Ge3Si3N8 [P-6], Al substituting for Ge, 1 in 6
functional: PBE
lattice constant a: 7.931 Å
unit cell dimension c: 3.022 Å
average distance from the impurity site to the 4 nearest atoms: 1.858 Å
relative change in volume per atom: 0.253 %

magnesium metagermanate [#12], (001) surface plane, d_slab = 12.5 Å
functional: LDA
ionisation energy: 6.6 eV

Li2Si [#166]
functional: r²SCAN
lattice constant a: 4.333 Å
unit cell dimension c: 18.45 Å

Nb6CN2 [#149]
functional: PBE
volume: 14 Å³ per atom

B-tantalum pentoxide, (001) surface plane, d_slab = 10.7 Å
functional: PBEsol
theoretical direct band gap: 2.863 eV
observed: bulk Ta2O5 (Amm2): band gap 4.0 eV (powder, diffuse reflectance)

SnPtS2Se2 [#12]
functional: optB86b-vdW
remark: doubtful: it includes the strain energy of another functional's geometry
E_f: -0.5 eV atom⁻¹

Fe2CoNi [#139], (100) surface plane, d_slab = 7.3 Å
functional: PBE
specific surface energy: 2.4 J/m2

HfZrSeS5, 2D sheet
functional: PBE
lattice constant a: 3.660 Å
lattice parameter b: 5.145 Å
mean distance to the closest neighbouring atom: 2.389 Å
thickness between the outermost atoms: 6.141 Å
mean nearest-neighbor distance dNN(S): 2.329 Å